PBE run on Rb2PdC2 [P-3m1], (11-20) face, 5.3 Å slab (remark: doubtful) finished: calculated bandgap = 1.71 eV [measured: Rb2PdC2 (P-3m1): optical gap 2.77 eV (at the absorption edge's inflection point, at an unstated temperature, by diffuse reflectance, on a powder)]